DFT results

Crystal; Space group; Functional; Atomic volume [Å³ per atom]; observed
TiFeSi; #62; DFT (r2SCAN); 13.4; TiFeSi (Ima2): volume = 13.23 Å³/atom (diffraction)